FeTe2 in P63/mmc by MACE-MPA-0 (machine-learned potential) (remark: doubtful: it includes the strain energy of another functional's geometry) -> ΔE_f -0.01 eV per atom [measured: FeTe2 (ε, Pnnm): formation enthalpy = -17.3 kcal/mol (298 K)]
barium zirconium hafnium oxide (Ba3ZrHf2O9) in #164 by r2SCAN -> ΔE_f -3.64 eV per atom
scandium aluminum nitride (Sc6AlN7) in #12 by PBE (remark: doubtful: it includes the strain energy of another functional's geometry) -> ΔE_f -2.00 eV per atom
MgMn3Ge2O8 in #12 by PBE+U -> ΔE_f -2.19 eV per atom
tantalum tungsten sulfide (Ta3WS8) in #65 by PBEsol -> ΔE_f -0.84 eV per atom
CsCl-type LaAg in #221 by PBE+D3 -> ΔE_f -0.31 eV per atom
intermetallic PtNi in #187 by LDA -> ΔE_f 0.01 eV per atom [measured: PtNi (P4/mmm): formation enthalpy = -19 kJ/mol (298 K, calorimetry)]
ordered InAs0.4Sb0.6 in #119 by SevenNet-0 (machine-learned potential) -> ΔE_f -0.15 eV per atom